Calculated properties

compound; space group; case; theory; remark; highest spin magnetic moment among all atomic sites [μ_B]; expt.
GdGaSb2; P6/mmm; -; PBE+U; -; 6.920; -
K₂Ti₇Mn₂O₁₉; C2/m, No. 12; -; PBE+U; -; 3.140; -
Ni₂FeNbO₆; R3, No. 146; -; PBE+U; -; 4.280; -
RbNa₂NiF₅; P4/mbm, No. 127; -; r2SCAN meta-GGA; -; 1.720; -
HfVO₄; Pc, No. 7; -; GGA-PBEsol; doubtful; 0.988; -
Fe₃NiO₆; Pc, No. 7; -; PBE+U; -; 4.220; -
Sn₂FeNbO₆; P4/mmm, No. 123; -; HSE06 hybrid DFT; -; 4.240; -
CdMnTe₂; R3m, No. 160; pressure: 1.5 GPa; GGA-PBE; -; 4.144; -
Ba₂CrTeO₆; R3̄m, No. 166; -; PBE+U; -; 2.960; -
CdFeSi₂O₆; C2/c, No. 15; -; r2SCAN meta-GGA; -; 3.680; -
InCrF4; P-43m; on the lattice of InTiF4; GGA-PBEsol; doubtful; 2.271; -
Cs2TlFeF6; Fm-3m; -; DFT-LDA; -; 4.078; -
cubic spinel CuRh₂O₄; -; -; revPBE; -; 0.000; CuRh2O4 (tetragonally distorted spinel, I41/amd): ordered moment 0.56 μB (powder, for Cu, 4 K, neutron scattering)
Bi₂FeNiO₆; R3, No. 146; -; r2SCAN meta-GGA; -; 3.950; -
BaSrFeBiO₆; F4̄3m, No. 216; pressure: 6 GPa; optB86b-vdW; not the ground state; 2.386; -
Sr₄MnVO₈; Cmmm, No. 65; -; r2SCAN meta-GGA; -; 3.640; -